DFT results

InAlS3 (space group P63/mmc), neutral Li interstitial defect (Li_i), 30-atom cell, from the pure elements; PBE+D3 (remark: doubtful: it includes the strain energy of another functional's geometry); ΔE_f -0.35 eV
Ru, (10-10) film, about 12 Å thick; AM05; calculated band gap E_g 0.00 eV
galena (PbS) (space group Fm-3m), (001) surface, 6.0 Å film; HSEsol; conduction band minimum below the vacuum level 2.74 eV [observed: PbS (Fm-3m): electron affinity 4.6 eV (300 K)]
beta-silicon nitride, (0001) surface plane, 5.8 Å film; PET-OMAD-S (machine-learned potential); surface energy 2.75 J/m2 [observed: Si3N4 (phase not stated): mean surface energy 1.8 J/m² (clean powder surface)]
YNi2Si2 (space group I4/mmm), (1 0 0) surface plane, 7.8 Å film; DFT (PBE); D(E) averaged from about 0.2 eV below to about 0.2 eV above E_F 0.644 states/eV per atom
GaSbTe3 (space group R3m), two-dimensional crystal, 3 layers; r2SCAN meta-GGA (remark: doubtful); work function Φ 4.62 eV
CoPt (space group R-3m), (11-20) surface, 8.0 Å film; DFT-LDA; surface energy 2.62 J/m2
phenacite-type germanium nitride, neutral F interstitial defect (F_i), 28-atom cell; DFT (PBE); largest displacement magnitude among host-lattice atoms 0.351 Å
Ni (space group Fm-3m), Zn substituting for Ni, 1 in 27; DFT (PBEsol); a-axis length 3.472 Å; ⟨d_NN⟩ (dopant site, 12-fold coordination) 2.467 Å; volumetric strain based on volume per atom 0.663 %
Pt2Ga3 (space group P-3m1), (0001) surface, 10.4 Å film; PET-MAD-S 1.6 (machine-learned potential); surface energy 1.24 J/m2
Cd3SSe2 (space group P-3m1); DFT (PBE); D(E) averaged from about 0.4 eV below to about 0.4 eV above E_F 0.135 states/eV per atom
wurtzite indium antimonide, (10-10) surface plane, 8.0 Å film; PW91; conduction band minimum below the vacuum level 3.73 eV [observed: InSb (F-43m): electron affinity 4.59 eV]